compound; space group; measured; method; volume [Å³ per atom]
Ba2CdAs2; Ibam; Ba2CdAs2 (Cmc21): volume = 32.18 Å³/atom (150 K, diffraction); r²SCAN+rVV10; 32.3